{"formula": "GaFeMn", "sg": "Pnma, orthorhombic", "xc": "GGA-PBEsol", "minimum optical phonon frequency ω_min at the Γ point (imaginary modes negative) [cm^-1]": 80.59}
{"formula": "Li2MgI4", "sg": "Cmmm", "xc": "r2SCAN meta-GGA", "electron effective mass [m_0]": 0.45}
{"formula": "HfBi2Cu2O4SeS", "sg": "Cmcm, orthorhombic", "xc": "r2SCAN meta-GGA", "computed minimum vertical band gap [eV]": 1.044}
{"formula": "SnInNb4C2", "sg": "P-6m2, hexagonal", "xc": "HSE06 hybrid DFT", "density of electronic states g(E) within roughly 0.2 eV on either side of the Fermi level [states/eV per atom]": 0.375, "G_VRH [GPa]": 101.6, "Young's modulus (Voigt–Reuss–Hill average) [GPa]": 255.4, "c11 [GPa]": 302.7, "c12 [GPa]": 86.80, "c13 [GPa]": 128.0}
{"formula": "Zr2TiMo9", "sg": "Immm", "xc": "SevenNet-l3i5 (machine-learned potential)", "formation energy per atom [eV per atom]": -0.08}
{"formula": "Na2Cs4SbP", "sg": "P-6m2, hexagonal", "xc": "PET-MAD-S 1.6 (machine-learned potential)", "G_VRH [GPa]": 7.51, "Young's modulus (Voigt–Reuss–Hill average) [GPa]": 18.76, "c11 [GPa]": 23.54, "c12 [GPa]": 9.88, "c13 [GPa]": 8.21, "c33 [GPa]": 15.51}
{"formula": "Al5InN6", "sg": "P3m1, trigonal", "case": "-3% biaxial strain in (0001), no Poisson relaxation", "xc": "r2SCAN meta-GGA", "remark": "doubtful", "strain energy [meV/atom]": 33.27}
{"formula": "Bi4SnS7", "sg": "Cm, monoclinic", "xc": "B3PW91", "computed minimum vertical band gap [eV]": 1.431}
{"formula": "Pt2Co", "sg": "I4/mmm, tetragonal", "xc": "GGA-PBEsol", "volumetric mass density [g cm⁻³]": 18.23, "nearest-neighbor distance averaged over all atoms [angstrom]": 2.597, "a [angstrom]": 2.699, "c-axis lattice parameter [angstrom]": 11.23, "⟨d_NN⟩ (Pt site, 12-fold coordination) [angstrom]": 2.709}
{"formula": "AlNb4Ti5", "sg": "P4/mmm, tetragonal", "xc": "GGA-PBEsol", "remark": "without LO-TO splitting", "top zone-centre optical mode [cm^-1]": 299}
{"formula": "GaAl2N2As", "sg": "I4mm, tetragonal", "xc": "r2SCAN meta-GGA", "computed energy band gap [eV]": 0.00}
{"formula": "Hg2Zn2SSe3", "sg": "R3m, rhombohedral", "xc": "HSE06 hybrid DFT", "computed energy band gap [eV]": 0.68}
{"formula": "Ag2S3", "sg": "R-3m, rhombohedral", "case": "pressure: 2.5 GPa", "xc": "rVV10", "computed energy band gap [eV]": 0.00}
{"formula": "Sb6TeO12", "sg": "R-3, rhombohedral", "xc": "SevenNet-l3i5 (machine-learned potential)", "bulk modulus B [GPa]": 15}
{"formula": "Sn2CoCu3Ag2", "sg": "Pm, monoclinic", "case": "pressure: 4 GPa", "xc": "r2SCAN meta-GGA", "first-shell Ag bond distance (max.) [angstrom]": 3.088, "volume strain ε_V [%]": -3.124}
{"formula": "BaTiP2", "sg": "R-3m", "xc": "r2SCAN meta-GGA", "elastic Debye temperature θ_D [K]": 354.7}
{"formula": "TiB", "sg": "Pnma", "case": "+3% uniaxial strain along [100]", "xc": "HSE06 hybrid DFT", "computed energy band gap [eV]": 0.00, "experiment": "unstrained TiB (Pnma): band gap = 0 eV (a metal, no gap)"}
{"formula": "carbon disulfide (CS2)", "sg": "P4_2/mnm, tetragonal", "xc": "DFT-LDA", "bulk modulus B [GPa]": 9}
{"formula": "C4H5N3O5", "sg": "P-1, triclinic", "case": "-3.6% (001) biaxial strain", "xc": "SOGGA", "computed energy band gap [eV]": 2.67}
{"formula": "Mo3Ta4", "sg": "I4/mmm, tetragonal", "case": "uniaxially strained by -1% along [100]", "xc": "r2SCAN meta-GGA", "average volume per atom [Å³ per atom]": 16.8}
{"formula": "Rb2FeF5", "sg": "P4/mmm", "xc": "HSE06 hybrid DFT", "remark": "doubtful: two programs disagree under PBEsol", "computed energy band gap [eV]": 4.79}
{"formula": "Mg4HgSe2Te3", "sg": "R3m, rhombohedral", "xc": "MACE-MPA-0+D3(BJ) (machine-learned potential)", "remark": "without LO-TO splitting", "top zone-centre optical mode [cm^-1]": 278}
{"formula": "CdCa2Te3", "sg": "Immm, orthorhombic", "case": "lattice parameters set to Ca2MgTe3 values", "xc": "r2SCAN meta-GGA", "S-wave velocity of the polycrystalline material [km/s]": 2.168, "elastic Debye temperature θ_D [K]": 230.2}
{"formula": "Sn4AgAu15", "sg": "P4/mmm, tetragonal", "case": "lattice parameters set to Pd15AgSn4 values", "xc": "HSE06 hybrid DFT", "computed energy band gap [eV]": 0.00}
{"formula": "Ga2TeS", "sg": "P4/mmm", "case": "at 4 GPa", "xc": "DFT-LDA", "density of electronic states g(E) within roughly 0.2 eV on either side of the Fermi level [states/eV per atom]": 0.337, "avg. Fermi velocity v_F [10⁵ m/s]": 9.081}
{"formula": "TiHfGe2O8", "sg": "I-4, tetragonal", "case": "-1.6% (001) biaxial strain", "xc": "r2SCAN meta-GGA", "a [angstrom]": 4.702, "c-axis lattice parameter [angstrom]": 10.54, "volumetric mass density [g cm⁻³]": 7.120, "nearest-neighbor distance averaged over all atoms [angstrom]": 1.808, "shortest Hf nearest-neighbour distance [angstrom]": 2.060, "first-shell Hf bond distance (max.) [angstrom]": 2.271}
{"formula": "β-acetonitrile (MeCN)", "xc": "HSE06+D3", "a [angstrom]": 6.005, "b-axis length [angstrom]": 5.199, "c-axis lattice parameter [angstrom]": 7.741, "volumetric mass density [g cm⁻³]": 1.128, "nearest-neighbor distance averaged over all atoms [angstrom]": 1.112, "shortest N nearest-neighbour distance [angstrom]": 1.155, "experiment": "a = 6.187, b = 5.282, c = 7.887 Å (206 K, diffraction, on the paper's own axes)"}
{"formula": "Pb4SnS3Se2", "sg": "I4/mmm", "case": "-1% uniaxial strain along [110]", "xc": "HSE06 hybrid DFT", "mean transverse strain ε_trans [%]": 0.102}
{"formula": "ZrTiTa12W2", "sg": "Fm-3", "case": "+3% uniaxial strain along [110]", "xc": "GGA-PBEsol", "density of electronic states g(E) within roughly 0.4 eV on either side of the Fermi level [states/eV per atom]": 1.010, "strain energy [meV/atom]": 6.285, "stress along the uniaxial loading direction (positive for tension) [GPa]": 3.896}
{"formula": "Mn2Sr3O5", "sg": "Immm, orthorhombic", "xc": "PBEsol+DMFT", "computed energy band gap [eV]": 0.00}
{"formula": "Pt5TiP", "sg": "P4/mmm, tetragonal", "xc": "WC", "density of electronic states g(E) within roughly 0.2 eV on either side of the Fermi level [states/eV per atom]": 0.611}
{"formula": "PdRbCsSi2", "sg": "P3m1, trigonal", "xc": "r2SCAN meta-GGA", "average volume per atom [Å³ per atom]": 43.1}